DFT results

Within PET-OMat-S (machine-learned potential), tetragonal In2AsSb (space group P-4m2) is found to have a modulus of rigidity (Hill average) of 21.00 GPa, a VRH-averaged elastic modulus E of 54.33 GPa, a second-order elastic constant C11 of 77.14 GPa, a second-order elastic constant C12 of 21.05 GPa, a second-order elastic constant C13 of 34.46 GPa and a second-order elastic constant C33 of 60.87 GPa.

monoclinic hafnium zirconate (space group Pc) was studied in GGA-PBEsol, where its enthalpy of formation equals -3.61 eV atom⁻¹.

SiSn (space group P63mc) (+1% biaxial strain in the (0001) plane) was studied in optB88-vdW (remark: without LO-TO splitting), where its highest optical phonon frequency at Γ equals 330 cm-1.

cubic cesium lead tribromide (space group Pm-3m) was studied in LDA, where its incompressibility equals 25 GPa. Experiment gives CsPbBr3 (orange 3D perovskite, Pnma) a bulk modulus of 15 GPa (single crystal, high-pressure single-crystal XRD).

Within HSE06+D3(BJ)-ATM, orthorhombic lanthanum trifluoride (space group Pnma) is found to have a calculated minimum direct energy gap of 9.654 eV. As measured, LaF3 (P-3c1) has a band gap of 9.7 eV.

Within GGA-PBEsol, trigonal Ta2NbN3 (space group P3) is found to have an enthalpy of formation of -1.39 eV atom⁻¹.

rock-salt yttrium monobismuthide was studied in HSE, where its calculated energy band gap equals 0.00 eV. Measurements on it find a band gap of 0 eV (metallic, no gap).

trigonal YAl2N3 (space group P3m1) was studied in SCAN, where its V/N equals 12.7 Å³ per atom.

orthorhombic CdHg2ZnS4 (space group Amm2) (+4.5% (100) biaxial strain) was studied in Stillinger-Weber (force field), where its E_strained − E_unstrained equals 34.84 meV/atom and its mean in-plane stress (negative in compression) equals 5.036 GPa.

cubic CuMn2S4 (space group Fd-3m) (P = 1.5 GPa) was studied in r²SCAN, where its magnetic moment equals 1.00 Bohr magnetons per atom.

trigonal tellurium was studied in PET-OMAD-S (machine-learned potential) (remark: without LO-TO splitting), where its highest optical phonon frequency at Γ equals 130 cm-1. Experiment gives it a highest zone-centre phonon of 141 cm⁻¹ (Raman at room temperature).

Within LDA, hexagonal octalithium stannate (space group P63cm) is found to have a mass density of 3.200 g/cm3, a mean nearest-neighbour distance of 1.909 Å, a cell parameter a of 5.534 Å, a c-axis lattice parameter of 10.57 Å and a mean distance between the tin site and the 4 closest atoms of 1.947 Å.

Within vdW-DF-C09, trigonal Sc2Ge2Te5 (space group P-3m1) (remark: doubtful: it includes the strain energy of another functional's geometry) is found to have an enthalpy of formation of -0.72 eV atom⁻¹.

tetragonal gold monobromide (space group P42/ncm) (uniaxial strain ε = -2.25% along [100]) was studied in PBE+D3(BJ) (remark: doubtful), where its hole effective mass mh* harmonically averaged over directions equals 0.709 m_e.

wurtzite SiGe (space group P63mc) (uniaxial strain ∥ [1-100]: -2.25%, transverse dimensions constant) was studied in GGA-PBEsol (remark: doubtful: the gap is so narrow that the bands may be crossed or inverted), where its calculated energy band gap equals 0.05 eV. Measurements on Si0.5Ge0.5 (alloy, amorphous) find an optical gap of 1.45 eV (film, hydrogenated a-Si,Ge:H, about 50 at.% Ge, glow discharge, Tauc plot).

Within PET-OMat-S (machine-learned potential), monoclinic Ga2AlAs3 (space group Cm) is found to have a V/N of 23.7 Å³ per atom.